First-principles data

Calculations on GaAl3P2Sb2 [R3m] with r²SCAN yield a cell volume per atom of 24.7 Å³ per atom.
With HSE, we obtain for CaSrAu4 [C2/m] a cell volume per atom of 24.5 Å³ per atom.
Calculations on scheelite scandium vanadate with PET-OMat-S (machine-learned potential) yield a cell volume per atom of 10.8 Å³ per atom. Measurements on ScVO4 (I41/amd) find a volume of 11.79 Å³/atom (296 K, diffraction).
Calculations on TaWCo6 [P4/mmm] with LDA yield a cell volume per atom of 11.1 Å³ per atom.
Calculations on Rb2AuBr [R-3m] with HSE yield a cell volume per atom of 44.0 Å³ per atom.
Calculations on Ga3AsSb2 [P63mc] with PET-OMat-S (machine-learned potential) yield a cell volume per atom of 28.0 Å³ per atom.
With PET-OMat-S (machine-learned potential), we obtain for fluorite-type CuAl2 [Fm-3m] a cell volume per atom of 16.0 Å³ per atom. Measurements on CuAl2 (I4/mcm) find a volume of 14.96 Å³/atom (diffraction).
Calculations on copper indium antimonide (Cu3InSb2) [I4/mmm] with HSE yield a cell volume per atom of 19.9 Å³ per atom.
With HSE06+D3(BJ), we obtain for GeSbTe3 [R-3] a cell volume per atom of 30.0 Å³ per atom.
Calculations on MgSn2S2Se [Immm] with HSE yield a cell volume per atom of 23.3 Å³ per atom.
Calculations on InAl3AsSb3 [Cm] with HSE yield a cell volume per atom of 28.9 Å³ per atom.
With HSE, we obtain for zinc-blende ZnO (-1.2% uniaxial deformation along [001]) a cell volume per atom of 11.9 Å³ per atom. In the lab, unstrained ZnO (P63mc) shows a volume of 11.90 Å³/atom (298 K, diffraction).
Calculations on chalcopyrite copper gallium sulfide with r2SCAN+SOC yield a cell volume per atom of 18.6 Å³ per atom. In the lab, it shows a volume of 18.72 Å³/atom (diffraction).
Calculations on InGa2BAs2P2 [Cm] with GGA-PBEsol yield a cell volume per atom of 20.2 Å³ per atom.
With GGA-PBEsol, we obtain for lanthanum silver tin germanide (LaAg2SnGe) [I4mm] a cell volume per atom of 22.0 Å³ per atom.
Calculations on Nb2W2CN3 [P3m1] with r²SCAN yield a cell volume per atom of 10.6 Å³ per atom.
Calculations on Zr4Fe2Ni2Bi3Sb [C2] with GGA-PBEsol yield a cell volume per atom of 19.2 Å³ per atom.
With PET-MAD-S 1.6+D3(BJ) (machine-learned potential), we obtain for zinc thorium bromide (ZnThBr6) [C2/m] a cell volume per atom of 31.9 Å³ per atom.
Calculations on sodium cadmium lead oxide (Na2CdPbO4) [I-42m] with GGA-PBEsol yield a cell volume per atom of 16.5 Å³ per atom.
With r²SCAN, we obtain for B3N2P [Imm2] (-0.5% biaxial strain in the (100) plane) a cell volume per atom of 7.7 Å³ per atom.
Calculations on magnesium cadmium mercury sulfide (MgCd3Hg2S6) [P3m1] (+0.8% uniaxial deformation along [11-20]) with GGA-PBEsol yield a cell volume per atom of 24.6 Å³ per atom.
With EAM (force field), we obtain for Fe6Co2NiPd3 intermetallic [C2/m] a cell volume per atom of 12.5 Å³ per atom.
Calculations on indium tantalum niobium oxide (In2TaNbO8) [P2] with GGA-PBEsol yield a cell volume per atom of 12.1 Å³ per atom.
Calculations on Cd5ZnS2Te4 [P3m1] with AM05 yield a cell volume per atom of 29.8 Å³ per atom.
With HSE06+D3(BJ), we obtain for Hf2TaVS4Se4 [C2/m] a cell volume per atom of 21.0 Å³ per atom.
Calculations on Zr4Ta4CuAu3 intermetallic [I4mm] with r²SCAN yield a cell volume per atom of 18.8 Å³ per atom.
With HSE, we obtain for Co2CuAl intermetallic [I4/mmm] (remark: doubtful: the cell isn't fully relaxed) a cell volume per atom of 12.4 Å³ per atom.
With r2SCAN-L, we obtain for Sc2S [P4/nmm] (+1.5% biaxial strain in the (100) plane) a cell volume per atom of 20.7 Å³ per atom.
With GGA-PBEsol, we obtain for Mg3Hf2ZrPd6 [Immm] a cell volume per atom of 16.8 Å³ per atom.
Calculations on Hf3TiIr4 [Imm2] (-1.5% biaxial strain in the (100) plane) with GGA-PBEsol yield a cell volume per atom of 16.2 Å³ per atom.
Calculations on BaSrPBr [R3m] with HSE yield a cell volume per atom of 34.9 Å³ per atom.
With GGA-PBEsol, we obtain for In2PtAg intermetallic [P4/mmm] a cell volume per atom of 18.4 Å³ per atom.